Task: estimate the LDA result for cubic tungsten(VI) oxide.
Answer: V/N 13.3 Å^3/atom
In experiments on WO3 (P21/c), the volume is 13.24 Å³/atom (diffraction).

Task: estimate the PBE result for WMoO6 (Pmma).
Answer: V/N 14.4 Å^3/atom

Task: estimate the PBE result for PbSi2C3 (Imm2) (uniaxial [010] strain of +2.4%).
Answer: V/N 12.9 Å^3/atom

Q: What does r2SCAN give for MoPtNiAl3 (Amm2) (uniaxial [100] strain of +1.2%)?
A: The V/N is 13.9 Å^3/atom.